Ni in Fm-3m was studied in CHGNet 0.3.0 (machine-learned potential), where its volume equals 10.8 Å³ per atom. In the lab, it shows a volume of 10.94 Å³/atom (diffraction).

Within DFT-PBE, In1 N3 Sc1 Y1 in Pmmm is found to have a volume of 13.2 Å³ per atom.